Computed values

compound	space group	case	theory	remark	lowest direct r2SCAN+G0W0 bandgap [eV]	lowest direct bandgap relative to the fundamental bandgap (one-shot GW from r2SCAN) [eV]	observed
CF4	C2/c	start: r²SCAN	G0W0@r²SCAN	-	15.75	0.09	-
CN2Zn	I-42d	start: r²SCAN	G0W0@r²SCAN	-	6.06	0.43	-
KLaSe2	R-3m	start: r²SCAN	G0W0@r²SCAN	-	4.08	0.44	-
BeMgSe2	I-42d	start: r²SCAN	G0W0@r²SCAN	-	4.54	0.00	-
ordered Mg0.25Zn0.75Se	I-42m	start: r²SCAN	G0W0@r²SCAN	-	3.20	0.00	-
K2HgSnTe4	I-42m	start: r²SCAN	G0W0@r²SCAN	-	1.63	0.22	-
MgTe	F-43m	start: r²SCAN	G0W0@r²SCAN	-	4.36	0.03	band gap = 3.6 eV
ordered BeGe0.5Si0.5N2	Pmn21	start: r²SCAN	G0W0@r²SCAN	-	6.55	0.00	-
coesite (O2Si)	-	start: r²SCAN	G0W0@r²SCAN	-	9.75	0.21	O2Si (P42/mnm): optical gap = 8.75 eV (single crystal, 290 K, optical absorption threshold)
Ca3Al2Si3O12	Ia-3d	start: r²SCAN	G0W0@r²SCAN	-	8.56	0.00	-
orthorhombic Sb2Se3	-	start: r²SCAN	G0W0@r²SCAN	-	1.49	0.03	smallest direct gap = 1.17 eV (orthorhombic, 298 K)
monoclinic As2Se3	-	start: r²SCAN	G0W0@r²SCAN	-	2.43	0.23	As2Se3 (phase not stated): smallest direct gap = 2.2 eV (single crystal, optical absorption and photoconduction)
beta-GaS	P63/mmc	start: r²SCAN	G0W0@r²SCAN	-	2.93	0.20	smallest direct gap = 2.92 eV (modulated reflectance at room temperature)
tetragonal BaMoO4	-	start: r²SCAN	G0W0@r²SCAN	-	6.61	0.00	band gap = 4.43 eV (Urbach fit of absorption edge)
Na2Sm2Ti3O10	I4/mmm	-	G0W0@r²SCAN	4f levels left out	4.53	0.38	-
corundum-type Mg4Ta2O9	P-3c1	start: r²SCAN	G0W0@r²SCAN	-	6.94	0.00	-
BiBrCdS2	C2/m	start: r²SCAN	G0W0@r²SCAN	-	2.74	0.00	-
pyrochlore O7Sc2Si2	Fd-3m	start: r²SCAN	G0W0@r²SCAN	-	6.83	0.08	-
Ca2Ga2O5	Ima2	start: r²SCAN	G0W0@r²SCAN	-	4.79	0.00	-
spinel CdIn2S4	-	start: r²SCAN	G0W0@r²SCAN	-	2.48	0.14	smallest direct gap = 2.62 eV (spinel, 300 K, allowed transition, optical)
In4Te3	Pnnm	start: r²SCAN	G0W0@r²SCAN	-	0.57	0.00	band gap = 0.48 eV
cubic BaO3Sn	Pm-3m	start: r²SCAN	G0W0@r²SCAN	-	3.57	0.46	smallest direct gap = 3.5 eV (single crystal, onset of direct absorption, approximate, ellipsometry)
ordered CdTe0.8Se0.2	P3m1	start: r²SCAN	G0W0@r²SCAN	-	1.36	0.00	CdTe0.8Se0.2 (alloy, F-43m): band gap = 1.43 eV (photoluminescence)
AsCdPSi	I212121	start: r²SCAN	G0W0@r²SCAN	-	1.98	0.00	-